Calculated properties

Task: estimate the GW (G0W0 from PBE) result for K2SnGeSb2 (space group P3m1, No. 156) (1:1 superlattice).
Answer: calculated band gap 0.25 eV

Task: estimate the DFT-PBEsol result for KLiTaNbO6 (space group R3, No. 146) (1:1 superlattice) (remark: doubtful: the result may have an error that comes from the set-up or the analysis).
Answer: mean electron mass 0.84 m_e

Q: What does DFT-r2SCAN give for MoW3 (space group R-3m, No. 166)?
A: The density of states within about 0.4 eV of the Fermi level is 0.459 states/eV per atom.

Q: What does DFT-PBEsol give for Mn2Fe2Pt2CoNi (space group Pm, No. 6) (1:1 superlattice)?
A: The energy of formation is 0.09 eV/atom.

Q: What does MS2 give for a sheet of NiClBr (two layers, turned 180°, Cl over Br)?
A: The largest spin moment on one atom is 1.587 μB.

Task: estimate the DFT-PBE result for Zr2CN (space group P4/nmm, No. 129) (remark: doubtful: it includes the strain energy of another functional's geometry).
Answer: energy of formation -1.42 eV/atom

Q: What does DFT-PBE give for alpha-MnSO4?
A: The net moment is 0.83 μB/atom.

Q: What does PET-OMat-S (machine-learned potential) give for fcc Sr?
A: The volume is 54.9 Å³/atom.
In the lab, it shows a volume of 56.32 Å³/atom (diffraction).

Q: What does rev-vdW-DF2 give for a free-standing 2D crystal of CoCl2?
A: The net moment is 1.00 μB/atom.

Task: estimate the DFT-HSE06 result for a free-standing 2D crystal of InSe (two monolayers stacked with a 180° twist, selenium above indium).
Answer: calculated band gap 1.84 eV

Q: What does DFT (LDA) give for CaPbSn2F4I4 (space group P4mm, No. 99) (1:1 superlattice)?
A: The hole mass (harmonic mean over directions) is 1.880 m_e, the shear modulus (Hill average) is 16.53 GPa, the Young's modulus (Hill average) is 42.39 GPa, the elastic constant C11 is 77.38 GPa, the elastic constant C12 is 27.84 GPa and the elastic constant C13 is 25.09 GPa.

Q: What does MACE-MPA-0 (machine-learned potential) give for WMoCo3Ni3 (space group P3m1, No. 156) (2:2 superlattice)?
A: The bulk modulus is 235 GPa.

Q: What does GFN1-xTB (tight binding) give for AlInGa4P6 (space group P3m1) (1 + 1 superlattice)?
A: The bulk modulus is 71 GPa.

Task: estimate the PBE+D3(BJ) result for a sheet of PbI2.
Answer: electron affinity 3.74 eV

Q: What does PET-MAD-S 1.6+D3(BJ) (machine-learned potential) give for a free-standing 2D crystal of CuI (180°-twisted bilayer, I-on-I stacking)?
A: The binding energy of the two layers is 0.204 J/m².

Q: What does PBE+D3(BJ) give for Cd2TeSe (space group P3m1, No. 156)?
A: The calculated band gap is 0.21 eV.

Task: estimate the revPBE result for B4AsPSb2 (space group R3m, No. 160) (1:1 superlattice).
Answer: calculated band gap 0.61 eV

Q: What does DFT-r2SCAN give for chlorargyrite (AgCl)?
A: The hole mass (harmonic mean over directions) is 0.713 m_e.

Q: What does DFT-r2SCAN give for YTaSiGe (space group Pmc2_1, No. 26) (1:1 superlattice)?
A: The density of states within about 0.4 eV of the Fermi level is 0.312 states/eV per atom.

Q: What does DFT-PBE give for Al2AsP (space group Pmmn) (2 + 2 superlattice)?
A: The mean distance from As to its 6 nearest neighbours is 2.655 Å.

Task: estimate the PBE+D3(BJ) result for a free-standing 2D crystal of SnS2 (180°-twisted bilayer, S-on-S stacking).
Answer: binding energy of the two layers 0.184 J/m²

Q: What does GFN1-xTB (tight binding) give for In2Ga2P2SbAs (space group P3m1, No. 156) (1:1 superlattice)?
A: The highest zone-centre vibration of the computed cell is 351.2 cm⁻¹.

Q: What does HSE06@PBE give for Cd2Mg2SeTe3 (space group Pmm2, No. 25)?
A: The calculated band gap is 1.90 eV.

Task: estimate the DFT (LDA) result for PdAu (space group P-6m2, No. 187).
Answer: density of states within about 0.4 eV of the Fermi level 0.666 states/eV per atom

Q: What does rev-vdW-DF2 give for In3GaTe2SeS (space group P3m1, No. 156) (2:2 superlattice)?
A: The energy of formation is -0.37 eV/atom.

Task: estimate the DFT-PBE result for Ge2N2O (space group Cmc2_1, No. 36).
Answer: hole mass (harmonic mean over directions) 1.539 m_e

Q: What does DFT (LDA) give for a sheet of TaS2 (two layers, turned 180°, S over Ta)?
A: The work function is 6.26 eV.

Q: What does DFT-PBEsol give for LaScAl2O6 (space group P4/mmm, No. 123) (1:1 superlattice)?
A: The bulk modulus is 212 GPa.

Q: What does rev-vdW-DF2 give for a free-standing 2D crystal of Si3H (untwisted bilayer, H facing a hollow of the other layer)?
A: The ionization energy is 4.83 eV.

Q: What does PET-OMAD-S (machine-learned potential) give for HfZrV2Re2 (space group Imm2) (1 + 1 superlattice)?
A: The bulk modulus is 182 GPa.

Task: estimate the DFT-PBE result for PtPdGe2 (space group Pmc2_1, No. 26).
Answer: lattice constant a 3.697 Å, lattice constant b 6.248 Å, lattice constant c 5.801 Å, density 11.07 g/cm³, mean distance to the nearest neighbour 2.514 Å and mean distance from Pd to its 10 nearest neighbours 2.767 Å

Task: estimate the PET-OMat-S+D3(BJ) (machine-learned potential) result for a free-standing 2D crystal of In2SeS.
Answer: energy of formation -0.47 eV/atom